DFT results

When GeHf<sub>5</sub>N<sub>8</sub> in I-4 is calculated with DFT-PBE, the mass density is 8.672 g/cm^3, the mean distance to the closest neighbouring atom is 1.988 angstrom, the unit-cell parameter a is 7.553 angstrom, the c is 7.231 angstrom and the average nearest-neighbor distance at the 4-coordinate Hf site is 2.059 angstrom. When CdI2-type magnesium iodide (+1.2% biaxial strain in the (0001) plane) is calculated with vdW-DF2, the average volume per atom is 36.9 Å³ per atom. As measured, unstrained MgI2 (P-3m1) has a volume of 34.18 Å³/atom (150 K, diffraction). We ran PET-OMat-S (machine-learned potential) on TaTiN2 in P-6 and found that its isotropic shear modulus μ (Hill approximation) is 152.6 GPa, its E<sub>Hill</sub> is 382.0 GPa, its C<sub>11</sub> is 441.2 GPa, its C<sub>12</sub> is 176.9 GPa, its C<sub>13</sub> is 125.9 GPa and its C<sub>33</sub> is 575.7 GPa. We ran DFT (LDA) on AuAg in P-6m2 and found that its unit-cell parameter a is 2.850 angstrom, its c is 4.685 angstrom, its mass density is 15.36 g/cm^3 and its mean distance to the closest neighbouring atom is 2.850 angstrom.